Mg2FeGa3 (P6_3/mmc) | PBEsol+SOC | computed bandgap: 0.00 eV
NaAcPb2SeS3 (Imm2) | r2SCAN | computed bandgap: 1.55 eV
InGa5Te4S2 (Cm), freestanding sheet, 1L | LDA | computed bandgap: 1.39 eV
InGaAl2N3P (Cm) | PBEsol (remark: doubtful: the gap is so narrow that the bands may be crossed or inverted) | computed bandgap: 0.02 eV
YIrSn(001) (Pnma), film thickness 4.0 Å | HSE06 | computed bandgap: 0.00 eV
Fr2SnI4(100) (I4/mmm), film thickness 12.3 Å | HSE06 | computed bandgap: 1.83 eV
In3AlSbAs3 (Amm2) | MS-PBEl (remark: doubtful: the gap is so narrow that the bands may be crossed or inverted) | computed bandgap: 0.06 eV
MgMnP(100) (P4/nmm), film thickness 9.3 Å | HSE06 | computed bandgap: 0.00 eV
In2SnO5(001) (Cmcm), film thickness 10.5 Å | PBEsol | computed bandgap: 1.45 eV
BaMnAlIn2 (P4/mmm) | HSE06 | computed bandgap: 0.00 eV
ZrNb7Ni (Imm2) | HSE06 | computed bandgap: 0.00 eV
FrSeO2F (P21/m), (010) surface, 9.9 Å film | r2SCAN+D3(BJ)-ATM | computed bandgap: 3.82 eV
BaCu2Se2 (P-3m1) | HISS+SOC | computed bandgap: 2.04 eV; vs observed: BaCu2Se2 (Pnma): band gap 1.8 eV (powder, 295 K, diffuse reflectance)
RbLiSnCl6 (P312), (11-20) surface, 6.5 Å film | HSE12 | computed bandgap: 4.85 eV
MgTiAu4(101) (P4/mmm), film thickness 12.7 Å | r2SCAN | computed bandgap: 0.00 eV
In6Ga2Bi (C2/m), (010) surface, 4.7 Å film | HSE06 | computed bandgap: 0.00 eV